r²SCAN run on Ba2SrTi2O7 (Fmm2), temperature: 300 finished: κL along the highest-κ direction at 300 K (r2SCAN, BTE) = 4.94 W/(m·K), average lattice thermal conductivity κL at 300 K without isotope scattering (Boltzmann transport equation, r2SCAN) = 3.99 W/(m·K), proportion of heat-carrying phonon scattering due to four-phonon interactions in an r2SCAN BTE calculation at 300 K = 7.3 %, κ-weighted median phonon MFP (r2SCAN, BTE, 300 K) = 10.5 nm, κ_lat along the a axis at 300 K from the phonon Boltzmann equation in r2SCAN = 4.94 W/(m·K), r2SCAN lattice thermal conductivity κL in the b direction at 300 K from the phonon Boltzmann equation = 2.26 W/(m·K)
r2SCAN+rVV10 run on ordered CdTe0.5Se0.25S0.25 (I-42m, No. 121) finished: mass density = 5.56 g/cm^3, energy relative to competing phases = 26 meV atom⁻¹, cohesion energy = 2.62 eV per atom
r2SCAN+rVV10 run on Li2S3Sn2 (C2/m, No. 12) finished: ΔHf = -0.8 eV per atom
HSEsol run on ZnInGaO4 (IGZO) (R3m, No. 160) finished: computed minimum direct band gap = 3.06 eV, mass density = 6.56 g/cm^3, energy relative to competing phases = 24 meV atom⁻¹ [experiment: ZnInGaO4 (R-3m): band gap 3.27 eV (powder, optical gap), density 6.1 g/cm³ (single crystal, epitaxial film, X-ray reflectivity)]
an independent-particle absorption spectrum (r2SCAN, shifted to HSE06's gap) run on InKO2 (R-3m, No. 166) finished: computed absorption onset relative to the band gap = 0.42 eV, refractive-index anisotropy at 589 nm = 0.075, real refractive index (589 nm) = 1.89
r2SCAN+rVV10 run on BiIn2Te3 (P-3m1, No. 164), (01-12) facet finished: work function = 4.3 eV
HSE run on ordered CdSe0.5S0.5 (P3m1, No. 156) finished: computed minimum direct band gap = 1.69 eV, computed Eg (with SOC) = 1.57 eV, mass density = 5.13 g/cm^3, energy relative to competing phases = 8 meV atom⁻¹
AMSET (on r2SCAN's bands) run on Na2ZnSiO4 (sodium zinc orthosilicate) (Pc, No. 7) finished: μe in the photodiode = 45.5 cm²/Vs, mobility μp of holes in the photodiode material = 1.3 cm²/Vs
r²SCAN run on BiNi2O4 (Fd-3m) finished: V/N = 12 A^3/atom
r2SCAN+rVV10 run on ErOSi (R-3m, No. 166) finished: V/N = 17 A^3/atom
an independent-particle absorption spectrum (r2SCAN+U, shifted to HSE06's gap) run on O13P2V4 (P1, No. 1), gap: HSE06, wavelength: 365, thickness: 500 finished: computed absorption onset relative to the band gap = 0.10 eV, real refractive index (365 nm) = 2.37, refractive-index anisotropy at 365 nm = 0.592
r2SCAN+U run on Li4V7O12 (P21) (remark: the magnetic order is undecided) finished: total magnetic moment per atom = 0.0 μ_B/atom